Simulation summary

## tetragonal YTi2AlC (space group P4/mmm)
PBEsol results
DOS within ~0.4 eV of EF: 0.730 states/eV per atom
Voigt–Reuss–Hill shear modulus: 87.37 GPa
modulus of elasticity (Hill average): 212.7 GPa
highest Γ-point phonon frequency of the simulation cell: 627.8 1/cm
Poisson's ratio (Hill): 0.217
longitudinal wave velocity of the polycrystalline aggregate: 7.402 km/s

## monoclinic SnPbC3Si3 (space group Pm)
LDA results
DOS within ~0.4 eV of EF: 0.293 states/eV per atom

## AgCuBi (space group F-43m)
PBEsol+D3(BJ) results
DOS within ~0.4 eV of EF: 0.367 states/eV per atom

## orthorhombic Zr2Ta3Al (space group Cmmm)
r²SCAN+rVV10 results
DOS within ~0.4 eV of EF: 1.097 states/eV per atom

## monoclinic In6AsP2Sb3 (space group C2/m)
r2SCAN results
DOS within ~0.4 eV of EF: 0.437 states/eV per atom
Voigt–Reuss–Hill shear modulus: 24.71 GPa
modulus of elasticity (Hill average): 65.74 GPa
highest Γ-point phonon frequency of the simulation cell: 225.6 1/cm
E_mix (ref. In2AsSb and In2PSb, both R-3m): 0.927 meV/atom
Poisson's ratio (Hill): 0.330

## hexagonal Ta2WN3 (space group P-62c), on the lattice of Ta2NbN3
HSE03+SOC results
DOS within ~0.4 eV of EF: 0.306 states/eV per atom

## triclinic ordered IrSn0.5Ge0.5Te4 (space group P-1)
rMS-RPBEl results
DOS within ~0.4 eV of EF: 0.430 states/eV per atom

## Co6ZnGaSn4 (space group P6/mmm)
rMS-RPBEl results
DOS within ~0.4 eV of EF: 0.669 states/eV per atom
spin polarization ratio near the Fermi energy: -48.38 %
maximum site-projected spin moment: 0.879 Bohr magnetons

## monoclinic Zr3Ti6CN2 (space group C2/m)
LDA results
DOS within ~0.4 eV of EF: 0.715 states/eV per atom

## Nb3Pd (space group Pm-3n)
optPBE-vdW results
DOS within ~0.4 eV of EF: 1.174 states/eV per atom

## VTa3Nb2C6 (space group P3m1), on the lattice of HfTa3Nb2C6
PBEsol results
DOS within ~0.4 eV of EF: 0.397 states/eV per atom

## monoclinic CrAu4 (space group C2/m)
HSEsol results
DOS within ~0.4 eV of EF: 0.251 states/eV per atom
maximum site-projected spin moment: 4.045 Bohr magnetons
experiment: CrAu4 (Au4X structure, I4/m): ordered moment = 3.2 μB (for Cr, literature magnetic measurement)

## tetragonal IrRhPt4Al6 (space group I4/mmm)
BEEF-vdW results
DOS within ~0.4 eV of EF: 0.322 states/eV per atom

## orthorhombic RuZn2Pd (space group Cmmm)
r²SCAN+rVV10 results
DOS within ~0.4 eV of EF: 0.790 states/eV per atom

## orthorhombic Hf3TeSe (space group Cmcm)
SCAN+rVV10 results
DOS within ~0.4 eV of EF: 0.427 states/eV per atom
E_mix (ref. Hf3Te2 and Hf3Se2, both I4/mmm): 10.33 meV/atom

## Pd9In2Sn (space group P-3m1)
HSE06 results
DOS within ~0.4 eV of EF: 0.446 states/eV per atom
highest Γ-point phonon frequency of the simulation cell: 195.8 1/cm
E_mix (ref. Pd3Sn and Pd3In, both Pm-3m): -1.068 meV/atom